1. ScAgTe$_2$ [P3m1, No. 156]: r²SCAN formation energy from the elements -0.91 eV atom⁻¹
2. Cu$_4$Ag$_4$Ge [I4/mmm, No. 139]: PBEsol polycrystalline transverse sound velocity 1.736 km s⁻¹, Debye temperature (elastic) 240.4 K
3. TaNO [C2/m], -4.5% uniaxial strain along [001]: WC average volume per atom 13.2 Å³ per atom [measured: unstrained TaNO (C2/m): volume = 13.51 Å³/atom (diffraction)]
4. LuAl [Pm$\bar{3}$m, No. 221], uniaxial [001] strain of -0.8%: SevenNet-l3i5 (machine-learned potential) strain energy 0.048 meV/atom, uniaxial stress σ (positive in tension) -0.084 GPa
5. Zr$_5$Co$_4$Cu [P4/mmm, No. 123]: rev-vdW-DF2 electronic density of states near the Fermi level (within about 0.2 eV) 1.141 states/eV per atom
6. PbHgS$_2$ [P3m1, No. 156]: rev-vdW-DF2 orientationally averaged effective hole mass (harmonic average) 0.802 m_0
7. ordered AlP$_{0.6}$As$_{0.4}$ [Cm, No. 8]: MACE-MPA-0 (machine-learned potential) average volume per atom 21.7 Å³ per atom
8. MgYIr$_2$Ga$_2$ [P$\bar{3}$m1, No. 164], +1% isotropic strain within the (0001) plane: HSE06 (remark: without LO-TO splitting) highest optical phonon frequency at Γ 301 1/cm
9. ZnAlAsSe [R3m, No. 160]: PBEsol on HSE06 bands + SOC electron mobility (directional average, 300 K) 1045 cm² V⁻¹ s⁻¹, electron mobility (⊥ c, 300 K) 989.0 cm² V⁻¹ s⁻¹, electron mobility along the c axis at 300 K 1156 cm² V⁻¹ s⁻¹, μ$_h$ (300 K, directional average) 134.4 cm² V⁻¹ s⁻¹, μ$_h$ (⊥ c, 300 K) 174.7 cm² V⁻¹ s⁻¹, 300 K hole mobility along the crystallographic c axis 53.74 cm² V⁻¹ s⁻¹
10. Mg$_3$Ca [I4/mmm, No. 139]: PBEsol phonon-limited in-plane resistivity ρ$_{ab}$ at 300 K 10.19 micro-ohm cm, c-axis ρ$_e$-ph at 300 K 13.66 micro-ohm cm, λ$_e$-ph 0.314, electron mean free path at 300 K 10.99 nm
11. Ga$_2$AlPSb$_2$ [Imm2, No. 44]: PBEsol lowest zone-centre optic mode frequency (negative when imaginary) 50.90 1/cm, average κ$_L$ at 300 K 16.39 W/(m K), mean phonon thermal conductivity κ$_{ph}$ at 300 K, excluding phonon-isotope scattering 16.67 W/(m K)
12. Ti$_3$Al$_2$ [R$\bar{3}$m, No. 166]: PBEsol C$_{13}$ 53.62 GPa, C$_{33}$ 219.3 GPa, C$_{44}$ 70.17 GPa, maximum spin magnetic moment on a single atom 0.385 Bohr magnetons, ν (Hill average) 0.316, v$_L$ (polycrystal) 6.695 km s⁻¹
13. TlK$_2$InCl$_4$ [P2/m, No. 10]: TASK (remark: doubtful) orientationally averaged effective hole mass (harmonic average) 4.768 m_0
14. zircon-type CaCrO$_4$, at p = 10 GPa: PBEsol change in cell volume -9.331 %
15. AuAlSe2 [R-3m]: PBEsol average volume per atom 22.6 Å³ per atom
16. AuCd-type NbPt, [010], [001] shear strain component = +1.8%: PET-OMat-S (machine-learned potential) lowest zone-centre optic mode frequency (negative when imaginary) 84.44 1/cm
17. KIO$_3$ [Pmn2$_1$, No. 31]: PBEsol largest normal-mode wavenumber at the simulation cell's Brillouin-zone center 762.7 1/cm
18. Zr$_3$AlC [Pm$\bar{3}$m, No. 221]: HSE06 electronic density of states near the Fermi level (within about 0.2 eV) 0.329 states/eV per atom
19. LaYAgAl [P4mm, No. 99]: r²SCAN average volume per atom 25.6 Å³ per atom
20. Ba$_4$PTe$_2$I [I4/mmm, No. 139]: WC (remark: doubtful: it includes the strain energy of another functional's geometry) formation energy from the elements -1.63 eV atom⁻¹
21. TiMo2Cr [P4/mmm]: r²SCAN lowest zone-centre optic mode frequency (negative when imaginary) 152.1 1/cm
22. Bi4O7 [P-1], +3% biaxial strain in the (100) plane: HSE06 calculated lowest direct bandgap 2.492 eV [measured: unstrained Bi4O7 (P-1): band gap = 1.89 eV (optical gap quoted from earlier work)]
23. MgSnF$_6$ [Fm$\bar{3}$m, No. 225], at p = 16 GPa: r²SCAN lattice parameter along the a axis 7.524 Å, calculated density 4.008 g/cm³, mean NN distance 1.860 Å, shortest Mg nearest-neighbour distance 1.852 Å, longest center-to-vertex distance in the Mg coordination polyhedron 1.852 Å, change in cell volume -12.89 %
24. NaAgGa2Te4 [I-4]: r²SCAN average volume per atom 32.4 Å³ per atom
25. SrAuP [P-6m2]: PET-MAD-S 1.6 (machine-learned potential) (remark: without LO-TO splitting) highest optical phonon frequency at Γ 209 1/cm
26. LiZn2InSe4 [I-42m]: optB88-vdW m$_e$* 0.14 m_0
27. K$_2$LiYI$_6$ [Fm$\bar{3}$m, No. 225]: PBEsol average volume per atom 40.1 Å³ per atom
28. Ru2Ge3 [P-4c2]: PET-MAD-S 1.6 (machine-learned potential) (remark: without LO-TO splitting) highest optical phonon frequency at Γ 315 1/cm
29. ordered Sr$_{0.5}$Ca$_{0.5}$O [P4/mmm, No. 123], (1,1) superlattice: r²SCAN average volume per atom 15.7 Å³ per atom
30. BeZnS$_2$ [R3m, No. 160], -0.8% isotropic strain within the (0001) plane: r2SCAN-L average volume per atom 16.8 Å³ per atom
31. WRu$_2$Ge [P4/mmm, No. 123]: PBEsol orientation-averaged ρλ product 7.538 10⁻¹⁶ Ω m², ab-plane ρ × λ 6.709 10⁻¹⁶ Ω m², ρ$_0$ × λ (∥ c) 10.01 10⁻¹⁶ Ω m², ν (Hill average) 0.316, v$_L$ (polycrystal) 5.727 km s⁻¹, polycrystalline transverse sound velocity 2.972 km s⁻¹
32. Fr$_2$Se$_2$S [Cmc2$_1$, No. 36]: PBEsol Debye temperature (elastic) 90.59 K